Computed values

- rhombohedral Sn2HfSiO6 in #146: r²SCAN+rVV10 lattice constant a 5.060 Å, lattice parameter c 20.38 Å, crystallographic density Dx 5.952 g/cm3, nearest-neighbor distance averaged over all atoms 1.897 Å
- triclinic InGaB2As4 in #1: DFT (r2SCAN) lattice constant a 7.653 Å, lattice parameter b 7.654 Å, lattice parameter c 8.292 Å, crystallographic density Dx 5.479 g/cm3, nearest-neighbor distance averaged over all atoms 2.244 Å, minimum first-shell coordination distance d_min of In 2.526 Å
- cubic Ni7Si in #225: DFT-PBEsol lattice constant a 6.924 Å, crystallographic density Dx 8.784 g/cm3, nearest-neighbor distance averaged over all atoms 2.448 Å, minimum first-shell coordination distance d_min of Ni 2.448 Å, d_max from Ni to its first coordination shell 2.448 Å
- cubic SmIr3B in #221: DFT-PBEsol lattice constant a 4.209 Å, crystallographic density Dx 16.43 g/cm3, nearest-neighbor distance averaged over all atoms 2.279 Å
- rhombohedral MgTe in #166: rev-vdW-DF2 lattice constant a 4.643 Å, lattice parameter c 21.24 Å, crystallographic density Dx 3.817 g/cm3, nearest-neighbor distance averaged over all atoms 2.801 Å; vs measured: MgTe (phase not stated): density 3.86 g/cm³
- tetragonal Cd2TeSO8 in #115, at 1 gigapascals: DFT-PBEsol (remark: doubtful: the cell may not be fully relaxed) lattice constant a 6.115 Å, lattice parameter c 8.555 Å, crystallographic density Dx 2.660 g/cm3, nearest-neighbor distance averaged over all atoms 1.716 Å, minimum first-shell coordination distance d_min of Cd 2.098 Å, d_max from Cd to its first coordination shell 2.112 Å
- monoclinic Bi2Sb4SeTe8 in #8, (001) plane strained biaxially by +3.6%: HSE06+D3 lattice constant a 23.03 Å, lattice parameter b 4.429 Å, lattice parameter c 11.09 Å, crystallographic density Dx 6.642 g/cm3, nearest-neighbor distance averaged over all atoms 2.993 Å, minimum first-shell coordination distance d_min of Sb 2.713 Å
- tetragonal ZrCo2Ge3 in #139, (001) plane strained biaxially by -2%: DFT (r2SCAN) lattice constant a 3.837 Å, lattice parameter c 24.09 Å, crystallographic density Dx 7.994 g/cm3, nearest-neighbor distance averaged over all atoms 2.373 Å, minimum first-shell coordination distance d_min of Co 2.255 Å, d_max from Co to its first coordination shell 2.335 Å
- trigonal ordered Hf0.5Ti2.5C2 in #156: DFT (r2SCAN) lattice constant a 3.102 Å, lattice parameter c 15.32 Å, crystallographic density Dx 6.060 g/cm3, nearest-neighbor distance averaged over all atoms 2.116 Å
- monoclinic C5H5Br5 in #14: r²SCAN+D3(BJ) lattice constant a 10.63 Å, lattice parameter b 8.400 Å, lattice parameter c 11.18 Å, crystallographic density Dx 3.150 g/cm3, nearest-neighbor distance averaged over all atoms 1.378 Å, β angle of the conventional unit cell 101.0 degrees; vs measured: a = 10.635, b = 8.46, c = 11.203 Å (single crystal, 150 K, single-crystal X-ray diffraction, on the paper's own axes)
- orthorhombic Ca2MnSe3 in #63, spin-polarized, FM: DFT (r2SCAN) lattice constant a 4.080 Å, lattice parameter b 13.39 Å, lattice parameter c 11.35 Å, crystallographic density Dx 3.985 g/cm3, nearest-neighbor distance averaged over all atoms 2.665 Å
- monoclinic Y2Fe2CGe2 in #12: DFT (r2SCAN) lattice constant a 10.65 Å, lattice parameter b 3.959 Å, lattice parameter c 6.797 Å, crystallographic density Dx 6.623 g/cm3, nearest-neighbor distance averaged over all atoms 2.161 Å, β angle of the conventional unit cell 128.6 degrees
- orthorhombic Cs2Cu2ZrTe4 in #21, (001) plane strained biaxially by -0.75%: hybrid DFT (HSE06) lattice constant a 6.288 Å, lattice parameter b 15.40 Å, lattice parameter c 6.366 Å, crystallographic density Dx 5.358 g/cm3, nearest-neighbor distance averaged over all atoms 2.962 Å, minimum first-shell coordination distance d_min of Zr 2.723 Å
- orthorhombic Sc4S3 in #65, (001) plane strained biaxially by -1.5%: DFT (r2SCAN) lattice constant a 7.132 Å, lattice parameter b 10.06 Å, lattice parameter c 3.683 Å, crystallographic density Dx 3.469 g/cm3, nearest-neighbor distance averaged over all atoms 2.523 Å, minimum first-shell coordination distance d_min of S 2.515 Å
- tetragonal ordered Hf0.8Zr0.2Co in #123: DFT (r2SCAN) lattice constant a 3.169 Å, lattice parameter c 15.88 Å, crystallographic density Dx 11.46 g/cm3, nearest-neighbor distance averaged over all atoms 2.738 Å
- rhombohedral TaCo3 in #166: DFT (r2SCAN) lattice constant a 5.110 Å, lattice parameter c 18.59 Å, crystallographic density Dx 12.72 g/cm3, nearest-neighbor distance averaged over all atoms 2.467 Å; vs measured: a = 5.186, c = 18.87 Å (diffraction); TaCo3 (α, Cu3Au type, Pm-3m): density 12.25 g/cm³ (X-ray density, metastable phase, X-ray diffraction)